SiGe7 in P-43m by GGA-PBE => ΔE<sub>mix</sub> vs. Fd-3m Ge and Fd-3m Si 9.870 meV atom⁻¹
ordered GaTe<sub>0.5</sub>Se<sub>0.5</sub> in R3m, isolated sheet, 1 monolayer by HSE06@PBE => calculated smallest direct gap 1.921 eV; vs measured: GaTe0.5Se0.5 (alloy, monoclinic, C2/m): band gap = 1.8 eV (nanostructure, photoluminescence)
MoTaN<sub>2</sub> in P6<sub>3</sub>/mmc, (11-20)-oriented surface, 5.8 Å thick film by rev-vdW-DF2 (remark: doubtful: it includes the strain energy of another functional's geometry) => specific surface energy 2.9 J/m^2
TiZrSnHfS<sub>8</sub> in P2/m by PBE+D3(BJ) => D(E) averaged from about 0.4 eV below to about 0.4 eV above E<sub>F</sub> 0.120 states/eV per atom, mixing enthalpy with respect to P2/m Hf<sub>2</sub>ZrTiS<sub>8</sub> and P2/m Sn<sub>2</sub>ZrTiS<sub>8</sub> -5.566 meV atom⁻¹
hafnium monosilicide in P6<sub>3</sub>/mmc, (11-20)-oriented surface, 13.1 Å thick film by GGA-PBEsol (remark: doubtful: it includes the strain energy of another functional's geometry) => specific surface energy 1.8 J/m^2
magnesium metagermanate in C2/m by B3LYP => calculated widest band gap in the vicinity of the Fermi level 4.800 eV, calculated highest occupied to lowest unoccupied eigenvalue gap 4.800 eV; vs measured: MgGeO3 (Pbca): optical gap = 5.68 eV (polycrystal, 295 K, diffuse reflectance)
SnPbO<sub>2</sub> in P4mm, isolated sheet, 3 layers thick by HSE06@PBE => calculated band gap E<sub>g</sub> 1.0 eV
Al3Ag in Pm-3m, (111) surface, 11.6 Å film by r²SCAN => calculated band gap E<sub>g</sub> 0.0 eV